Computed values

Task: estimate the r2SCAN result for monoclinic LuTi$_8$O$_6$ (lutetium titanium oxide) [P2/m, monoclinic].
Answer: density 5.74 g/cm³, energy above competing phases 70 meV/atom, cohesive energy 6.26 eV/atom and states at Fermi level 0.25 per eV per atom

Measurements on CdSe (wurtzite, P63mc) find a bulk modulus of 53 GPa.
Q: What does r²SCAN+rVV10 give for trigonal CdSe (cadmium selenide) [P3$_1$21, trigonal]?
A: The bulk modulus is 18 GPa.

Q: What does HSE06 give for orthorhombic Ca$_3$AlP$_3$ (calcium aluminum phosphide) [Pnma, orthorhombic]?
A: The computed least direct gap is 1.55 eV.

Q: What does PBEsol give for orthorhombic Ca$_5$YGe$_3$ (calcium yttrium germanide) [Imm2, orthorhombic]?
A: The net magnetic moment is 0.0 μB per atom.

Q: What does the study of adsorption in HSE06+D4 (starting from r²SCAN's structures) give for the (101) surface of NiIr2 [Immm]?
A: The adsorption energy of N by HSE06+D4 is -0.43 eV, the adsorption energy of O by HSE06+D4 is 0.66 eV and the adsorption energy of N less that of O by HSE06+D4 is -1.09 eV.

Q: What does r2SCAN give for tetragonal SbSiZr [P4/nmm, tetragonal]?
A: The density is 6.55 g/cm³, the cohesive energy is 4.93 eV/atom and the states at Fermi level is 0.33 per eV per atom.

Task: estimate the r2SCAN result for the (001) facet of monoclinic Ti$_{12}$Pt$_2$Au$_4$C$_9$ (titanium platinum gold carbide) [C2/m, monoclinic].
Answer: work function 4.0 eV

Task: estimate the PBEsol result for orthorhombic SmYGe$_2$ (samarium yttrium germanide) [Pmn2$_1$, orthorhombic].
Answer: bulk modulus 86 GPa

Task: estimate the r2SCAN result for tetragonal Ba$_2$AgScO$_4$ (barium silver scandium oxide) [P4/mmm, tetragonal].
Answer: formation energy -2.7 eV per atom

Task: estimate the r²SCAN+rVV10 result for the (001) orthorhombic Cs$_2$O$_4$Te surface [Pnma, orthorhombic].
Answer: surface energy 0.3 J/m²

Q: What does r2SCAN give for the (211) surface of Mo2ReAl [Fm-3m]?
A: The work function is 4.4 eV.

Q: What does r2SCAN give for the (01-12) surface of Cd3(BO3)2 [R-3c]?
A: The ionization potential is 6.2 eV.

Task: estimate the HSEsol result for triclinic BiGe$_{15}$Sb$_{31}$TeZn$_{16}$ [P1, triclinic].
Answer: computed band gap 0.6 eV

Task: estimate the r2SCAN result for AlRuO4 [I41md].
Answer: density 5.44 g/cm³ and cohesive energy 5.53 eV/atom

In experiments on Cd2O4Sn (Pbam), the volume is 12.51 Å³/atom (diffraction).
Q: What does r2SCAN give for orthorhombic Cd$_2$O$_4$Sn?
A: The volume is 13 Å³ per atom.

Task: estimate the r2SCAN result for the (20-21) hexagonal ordered Ti$_3$In$_{0.5}$Ga$_{0.5}$ surface [P-6m2, hexagonal].
Answer: surface energy 1.8 J/m²